Zr5TaSi4 (zirconium tantalum silicide) (P4/m, #83) was studied in PBEsol, where its theoretical band gap equals 0.00 eV.
CSi3 (P2/m, #10) was studied in HISS, where its theoretical band gap equals 0.00 eV.
InAl4SbAs4 (R3m) (-1% biaxial strain in the (11-20) plane) was studied in HSE06, where its theoretical band gap equals 1.36 eV.
Within HSE06, ScAuZnAl intermetallic (F-43m, #216) is found to have a theoretical band gap of 0.00 eV.
Ti3Sn intermetallic (Pm-3m, #221) (-0.5% axial strain in the [111] direction) was studied in HSE06, where its theoretical band gap equals 0.00 eV.
InGa2Al3As6 (indium gallium aluminum arsenide) (P3m1, #156) (same cell size and shape as InGa2Al3P6) was studied in GAM, where its theoretical band gap equals 1.00 eV.
SrO (strontium oxide) (P4_2/mnm, #136) (same cell size and shape as BaO) was studied in evGW0@r²SCAN, where its theoretical band gap equals 3.65 eV. Measurements on unstrained SrO (Fm-3m) find a band gap of 5.7 eV.
Rb5CuO2Te (P4/mmm) was studied in LAK, where its theoretical band gap equals 1.01 eV.
TaNbCSn (P-3m1, #164) (same cell size and shape as VNbCSn) was studied in PBEsol+SOC, where its theoretical band gap equals 0.00 eV.
Within HSE06, BaZn2Al (R-3m) is found to have a theoretical band gap of 0.00 eV.
Within DSH, Zn2ScIn3O8 (zinc scandium indium oxide) (R-3m, #166) is found to have a theoretical band gap of 4.63 eV.
Within HSE12+SOC, In3Al2P3Sb2 (R3m, #160) (strained +1.5% in shear between [11-20] and [0001]) is found to have a theoretical band gap of 0.21 eV.
Within SCAN0, NaAg2Cl3 (sodium silver chloride) (Immm, #71) is found to have a theoretical band gap of 3.56 eV.
Within r²SCAN+SOC, NbRh2Hg (I4/mmm) (+2% biaxial strain in the (001) plane) is found to have a theoretical band gap of 0.00 eV.
Within SCAN, MgHgGe2As4 (I-4, #82) (remark: doubtful: the gap is so narrow that the bands may be crossed or inverted) is found to have a theoretical band gap of 0.10 eV.
Within OFR2, BaRuAs (barium ruthenium arsenide) (P4/nmm, #129) ((001) plane strained biaxially by +1%) is found to have a theoretical band gap of 0.00 eV.